GGA-PBEsol run on TiPt2Al5 in I4/mmm, +2.4% uniaxial strain along [100], other dimensions held finished: electronic DOS in a window of about ±0.2 eV centered on the Fermi energy = 0.312 states/eV per atom, E(ε) − E(0) = 5.748 meV/atom, uniaxial stress σ (positive in tension) = 4.930 GPa
rVV10 run on C₆H₈Al₂O₄ in P1̄, [001] axis strained by +2%, remaining dimensions unchanged (remark: doubtful) finished: hole effective mass (harmonic mean over directions) = 1.263 m₀
optB88-vdW run on fluorite-type PtSn₂ in Fm3̄m, biaxially strained by -0.75% in the (111) plane finished: average volume per atom = 23.3 Å3/atom; vs measured: unstrained PtSn2 (Fm-3m): volume = 22.19 Å³/atom (diffraction)
GGA-PBEsol run on GaBAs2 in R3m finished: E_f = 0.03 eV/atom
GGA-PBEsol run on ZrIr₆Al in P4/mmm, +2% [001] uniaxial strain finished: electronic DOS in a window of about ±0.2 eV centered on the Fermi energy = 0.869 states/eV per atom, E(ε) − E(0) = 3.912 meV/atom, uniaxial stress σ (positive in tension) = 4.081 GPa
r²SCAN run on La₂Ir₃CuGa₄ in P4̄m2, biaxially strained by +2% in the (110) plane finished: electronic DOS in a window of about ±0.2 eV centered on the Fermi energy = 0.670 states/eV per atom, E(ε) − E(0) = 3.618 meV/atom, mean biaxial stress (tension positive) = 1.580 GPa
WC run on ordered PbHg₁.₅Zn₀.₅S₃ in P3m1 (remark: doubtful: it includes the strain energy of another functional's geometry) finished: E_f = -0.27 eV/atom
RPA@r²SCAN run on ScCdGa in P6̄m2 finished: E_f = -0.38 eV/atom